Crystal & Symmetry & System & measured & Theory & Remark & Result \\
\hline
Hg2ZnTe3 & Imm2 & (010) surface, 6.9 Å film & - & r²SCAN & - & calculated energy gap 1.29 eV \\
L12 Au$_{3}$Pd & - & - & - & PET-OMAD-S (machine-learned potential) & - & ΔE$_{mix}$ vs. Fm-3m Pd and Fm-3m Au -79.92 meV/atom \\
BiIn & - & (100) surface slab, thickness ~12 Å, P replacing the outermost Bi atoms & - & WC & - & work function Φ 4.14 eV \\
InPd$_{5}$P & P4/mmm & As on the P site (As$_{\mathrm{P}}$), with 25% arsenic & - & LDA & - & D(E) averaged from about 0.4 eV below to about 0.4 eV above E$_{F}$ 0.223 states/eV per atom \\
Sn$_{3}$MgO$_{4}$ & Amm2 & - & - & LAK & - & calculated minimum direct band gap 2.551 eV \\
rock-salt ScN(001) surface & - & 15.8 Å slab & - & LAK & - & CBM depth below vacuum 3.35 eV \\
Al$_{5}$GaP$_{4}$Sb$_{2}$ & P1 & Ge on the P site (Ge$_{\mathrm{P}}$) (site 4 of 4), 1 of 8 replaced & - & LAK & - & calculated widest band gap in the vicinity of the Fermi level 0.747 eV; calculated energy gap between occupied and unoccupied states 0.000 eV \\
SiP & - & neutral antisite Si on the P sublattice (Si$_{\mathrm{P}}$) (site 1 of 3) in a sheet, supercell of 36 atoms & - & HSE06@PBE & doubtful & ionization potential (IP) 6.03 eV \\
ordered ZrSi$_{0.5}$Ge$_{0.5}$ & Pmn2$_{1}$ & - & - & PET-MAD-S 1.6 (machine-learned potential) & - & G$_{VRH}$ 76.96 GPa; VRH Young's modulus 190.7 GPa \\
FeCo3PtNi3 & P-4m2 & - & - & GGA-PBEsol & - & lattice parameter a 3.574 Å; lattice constant c 6.979 Å \\
wurtzite MgTe & P63mc & (11-20) surface, 6.8 Å film & - & PBE0@PBE & - & CBM depth below vacuum 2.52 eV \\
HfSSe & C2/m & freestanding sheet, 3 monolayers & - & LDA & - & CBM depth below vacuum 5.51 eV \\
Hf4CoIr3Sb4 & P-43m & Bi substituting for Sb, 1 in 8 & - & WC & doubtful: it includes the strain energy of another functional's geometry & energy of substitution 0.95 eV \\
CuCoFe$_{2}$ & Pmmm & - & - & SevenNet-l3i5 (machine-learned potential) & - & ΔH$_{f}$ 0.03 eV/atom \\
GeBi$_{2}$Te$_{4}$ & R-3m & neutral antisite Bi on the Ge sublattice (Bi$_{\mathrm{Ge}}$), 28-atom cell, μ$_{i}$ = μ$_{i}$(pure element) & - & LDA & doubtful: it includes the strain energy of another functional's geometry & E$_{f}$ -0.11 eV \\
ordered Mg$_{0.25}$Cd$_{0.25}$Zn$_{0.5}$S & R3m & In on the Zn site (In$_{\mathrm{Zn}}$) (site 1 of 2), 1 of 8 replaced & - & PET-OMat-S (machine-learned potential) & - & energy of substitution 0.98 eV \\
GeSiC(11-20) surface & P3m1 & 8.3 Å slab & - & GGA-PBEsol & - & work function Φ 4.58 eV \\
CoSi2 & P-3m1 & (11-20) surface, 5.6 Å film & - & LDA & - & D(E) averaged from about 0.2 eV below to about 0.2 eV above E$_{F}$ 0.841 states/eV per atom \\
MgGeN$_{2}$ & P3m1 & - & MgGeN2 (Pna21): band gap 4.28 eV (film, optical transmittance) & PBE+D3(BJ) & - & calculated widest band gap in the vicinity of the Fermi level 0.255 eV; calculated energy gap between occupied and unoccupied states 0.255 eV \\
W$_{3}$Ta & Cmmm & - & - & PET-OMat-S (machine-learned potential) & - & V/N 16.6 Å³/atom \\
orthorhombic PtSi(001) surface & Pnma & 5.9 Å slab & - & GGA-PBE & doubtful: it includes the strain energy of another functional's geometry & specific surface energy 1.42 J/m^2 \\
AgFeAs & P4/nmm & - & - & MACE-MPA-0 (machine-learned potential) & - & V/N 15.4 Å³/atom \\
Mo3S4Se2 & Cm & sheet, 1 layer & - & PBE+D3(BJ) & - & ΔH$_{f}$ -0.80 eV/atom \\
AlGa$_{2}$N$_{3}$ & P3m1 & S on the N site (S$_{\mathrm{N}}$) (next to 4 Ga), biaxial ε$_{∥}$ = +4.5% in (0001) ({111} in cubic indices), 1/12 substitution & - & MACE-MPA-0 (machine-learned potential) & - & energy of substitution 0.91 eV \\